Calculated properties

* rhombohedral BiInTl₂Br₆ in #146, neutral bromine self-interstitial, periodic cell with 30 atoms: HSE (remark: doubtful: a missing or small moment may come from starting with too little spin, or none) calculated largest energy gap near the Fermi level 1.341 eV, calculated energy gap between occupied and unoccupied states 0.000 eV
* TlCdCrCl6 in P312: HSE calculated largest energy gap near the Fermi level 3.528 eV, calculated energy gap between occupied and unoccupied states 3.528 eV, maximum spin magnetic moment on a single atom 2.887 Bohr magnetons
* tetragonal SnSr₂O₄ in #138: RS-DDH calculated largest energy gap near the Fermi level 5.527 eV, calculated energy gap between occupied and unoccupied states 5.527 eV [observed: SnSr2O4 (Cmce): optical gap = 4.6 eV (roughly, at an unstated temperature, by optical absorption)]
* orthorhombic ordered PbS₀.₇₅Se₀.₂₅ in #65, neutral lead vacancy defect (site 2 of 4), periodic cell with 32 atoms: r2SCAN+rVV10 calculated largest energy gap near the Fermi level 0.800 eV, calculated energy gap between occupied and unoccupied states 0.000 eV
* monoclinic HfS₃ in #11, niobium replacing hafnium, 1-in-12 replacement: rev-vdW-DF2 calculated largest energy gap near the Fermi level 0.886 eV, calculated energy gap between occupied and unoccupied states 0.000 eV [observed: undoped HfS3 (monoclinic P2_1/m, P21/m): band gap = 2.45 eV (single crystal, UV-VIS absorption)]
* Ga2AlAs3 in C2221: M06-SX calculated largest energy gap near the Fermi level 1.974 eV, calculated energy gap between occupied and unoccupied states 1.974 eV
* orthorhombic InGeI₃ in #63, lead replacing indium, 1-in-6 replacement: HSEsol calculated largest energy gap near the Fermi level 1.859 eV, maximum spin magnetic moment on a single atom 0.091 Bohr magnetons
* triclinic AuSc₃O₆ in #2: HSE calculated largest energy gap near the Fermi level 3.573 eV, calculated energy gap between occupied and unoccupied states 3.573 eV
* orthorhombic ordered CdS₀.₅Se₀.₅ in #25, chlorine replacing sulfur (site 2 of 2), 1-in-6 replacement: HSE calculated largest energy gap near the Fermi level 1.240 eV, calculated energy gap between occupied and unoccupied states 0.000 eV
* orthorhombic ordered Mg₀.₂₅Cd₀.₂₅Zn₀.₅O in #25, mercury replacing zinc, 1-in-8 replacement: HSE calculated largest energy gap near the Fermi level 2.007 eV, calculated energy gap between occupied and unoccupied states 2.007 eV
* rhombohedral ordered Zn₀.₅Cd₀.₅Te in #160: rev-vdW-DF2 calculated largest energy gap near the Fermi level 0.586 eV, calculated energy gap between occupied and unoccupied states 0.586 eV
* Lu2AlNbO7 in Cm, neutral O vacancy (site 2 of 5), 33-atom cell: GGA-PBEsol calculated largest energy gap near the Fermi level 2.300 eV, calculated energy gap between occupied and unoccupied states 1.512 eV
* tetragonal TaYbBa₂O₆ in #139: GGA-PBEsol (remark: doubtful: the cells may be in different spin or electronic states, so their differences needn't come from the stated change) calculated largest energy gap near the Fermi level 2.763 eV, calculated energy gap between occupied and unoccupied states 0.000 eV
* orthorhombic ordered In₀.₅Al₀.₅P in #39, tin replacing indium (site 1 of 2), 1-in-8 replacement: MGGAC calculated largest energy gap near the Fermi level 1.815 eV, calculated energy gap between occupied and unoccupied states 0.000 eV [observed: In0.5Al0.5P (zincblende random alloy, F-43m): smallest direct gap = 2.6 eV (film, low-temperature optical absorption)]
* monoclinic KN₂O₂SF₅ in #11, chlorine replacing sulfur, 1-in-4 replacement: evGW0@r2SCAN calculated largest energy gap near the Fermi level 4.898 eV, calculated energy gap between occupied and unoccupied states 4.898 eV
* rhombohedral SnHfMg₂O₆ in #146, neutral magnesium vacancy defect (site 2 of 2), periodic cell with 40 atoms: HSE calculated largest energy gap near the Fermi level 4.229 eV, calculated energy gap between occupied and unoccupied states 0.754 eV, net magnetic moment of the simulation cell (spin only) 2 Bohr magnetons, maximum spin magnetic moment on a single atom 0.380 Bohr magnetons
* U3Pd3Sb4 in I-43d: r2SCANh calculated largest energy gap near the Fermi level 0.590 eV, calculated energy gap between occupied and unoccupied states 0.590 eV, maximum spin magnetic moment on a single atom 2.102 Bohr magnetons
* MgZn6O7 in Imm2, neutral Zn vacancy (site 1 of 3), 28-atom cell: r²SCAN calculated largest energy gap near the Fermi level 1.263 eV, calculated energy gap between occupied and unoccupied states 0.000 eV
* rhombohedral WLu₆O₁₂ in #148, sulfur replacing oxygen (next to 4 Lu), 8.33% S doping: DD-PBE0 calculated largest energy gap near the Fermi level 4.169 eV, calculated energy gap between occupied and unoccupied states 4.169 eV
* Ge4SSe3 in Pc, neutral Ge vacancy (site 2 of 4), 32-atom cell: DD-RSH-CAM calculated largest energy gap near the Fermi level 0.839 eV, calculated energy gap between occupied and unoccupied states 0.558 eV [observed: GeS0.25Se0.75 (alloy, Pnma): band gap = 1.27 eV (nanostructure, diffuse reflectance)]
* cubic SiC₂N₄ in #224: HSE (remark: doubtful: the step to a band edge, which was taken from another method's bands, may not hold here) calculated largest energy gap near the Fermi level 5.430 eV, calculated energy gap between occupied and unoccupied states 5.430 eV
* triclinic Zn₂Cd₅Se₃Te₄ in #1: HSE calculated largest energy gap near the Fermi level 1.438 eV, calculated energy gap between occupied and unoccupied states 1.438 eV
* tetragonal Zr₃Ba₄O₁₀ in #139, cesium replacing barium (9-fold site), 1-in-8 replacement: LDA calculated largest energy gap near the Fermi level 3.000 eV, calculated energy gap between occupied and unoccupied states 0.000 eV
* orthorhombic ordered In₀.₆Al₀.₄P₀.₄As₀.₆ in #44, neutral antisite arsenic on the aluminum sublattice (next to 4 As), periodic cell with 30 atoms: HSE calculated largest energy gap near the Fermi level 0.567 eV, calculated energy gap between occupied and unoccupied states 0.567 eV
* CuPbAsO4 in P-1: HSE calculated largest energy gap near the Fermi level 3.288 eV, calculated energy gap between occupied and unoccupied states 3.288 eV
* orthorhombic ordered PbS₀.₅Se₀.₅ in #47, bromine replacing sulfur (site 1 of 2), 1-in-6 replacement: r2SCAN-L (remark: doubtful: the cells may differ in a second way, such as a distortion that only some of them made, so their differences needn't come from the stated change) calculated largest energy gap near the Fermi level 0.492 eV [observed: undoped PbS0.5Se0.5 (alloy, Fm-3m): band gap = 0.33 eV (300 K)]
* tetragonal PtFeZr₂Sb₂ in #122: HSE12 calculated largest energy gap near the Fermi level 1.722 eV, calculated energy gap between occupied and unoccupied states 1.722 eV
* monoclinic Ti₂ZrCaO₇ in #5, neutral oxygen vacancy defect (site 4 of 4), periodic cell with 33 atoms: DSH calculated largest energy gap near the Fermi level 3.905 eV, calculated energy gap between occupied and unoccupied states 2.951 eV
* tetragonal Na₂H₄AlO₄Cl in #129, neutral antisite sodium on the aluminum sublattice, periodic cell with 48 atoms: GGA-PBEsol calculated largest energy gap near the Fermi level 4.245 eV, calculated energy gap between occupied and unoccupied states 0.000 eV
* Mg3Nb2O8 in C2/m, Cl substituting for O (next to 1 Nb), 1 in 16: HSE calculated largest energy gap near the Fermi level 4.135 eV, calculated energy gap between occupied and unoccupied states 0.690 eV, net magnetic moment of the simulation cell (spin only) 1 Bohr magnetons
* RbAgC2 in P4/mmm, Cs substituting for Rb, 1 in 8: HSE calculated largest energy gap near the Fermi level 3.600 eV, calculated energy gap between occupied and unoccupied states 3.600 eV
* orthorhombic ZnCd₅STe₅ in #25, neutral sulfur self-interstitial, periodic cell with 24 atoms: GGA-PBEsol calculated largest energy gap near the Fermi level 0.691 eV, calculated energy gap between occupied and unoccupied states 0.691 eV